{"formula": "rock-salt InN", "sg": "Fm-3m", "xc": "r2SCAN meta-GGA", "shear modulus (Hill average) [GPa]": 109.3, "Young's modulus (Hill average) [GPa]": 274.2, "elastic constant C11 [GPa]": 293.2, "elastic constant C12 [GPa]": 132.1, "elastic constant C44 [GPa]": 134.2}
{"formula": "Zn5SeTe4", "sg": "R3m", "xc": "DFT (PBE)", "volume [Å³/atom]": 29}
{"formula": "C16 NiZr₂", "case": "ε_biax = -1.6% in the (001) plane", "xc": "DFT (PBE)", "lattice constant a [Å]": 6.398, "lattice constant c [Å]": 5.339, "density [g/cm³]": 7.329, "mean distance to the nearest neighbour [Å]": 2.716, "shortest distance from Ni to its first shell of neighbours [Å]": 2.669, "longest distance from Ni to its first shell of neighbours [Å]": 2.739, "experiment": "unstrained NiZr2 (I4/mcm): density 7.234 g/cm³ (single crystal, 293 K); unstrained NiZr2 (I4/mcm): a = 6.487, c = 5.266 Å (diffraction)"}
{"formula": "CsH₂O₄Sb", "sg": "P2₁, #4", "xc": "r2SCAN meta-GGA", "theoretical band gap [eV]": 3.2}
{"formula": "Y4Pd4AlBi", "sg": "P4/m", "case": "+3% uniaxial strain along [100]", "xc": "PW91", "density of states within about 0.2 eV of the Fermi level [states/eV per atom]": 0.605, "uniaxial stress, positive in tension [GPa]": 2.086}
{"formula": "CuPt-ordered Ga₀.₅Al₀.₅As", "sg": "R3m, #160", "xc": "DFT (PBE)", "bulk modulus [GPa]": 64}
{"formula": "Se₂Ti", "sg": "P6₃/mmc, #194", "case": "P = 2 GPa", "xc": "PBE+D3(BJ)", "enthalpy relative to the octahedral (1T) structure [meV/atom]": 140.0}
{"formula": "BaCa2PbS", "sg": "P4/mmm", "xc": "MACE-MPA-0 (machine-learned potential)", "shear modulus (Hill average) [GPa]": 15.32, "Young's modulus (Hill average) [GPa]": 38.48, "elastic constant C11 [GPa]": 60.88, "elastic constant C12 [GPa]": 15.58, "elastic constant C13 [GPa]": 5.31, "elastic constant C33 [GPa]": 62.54}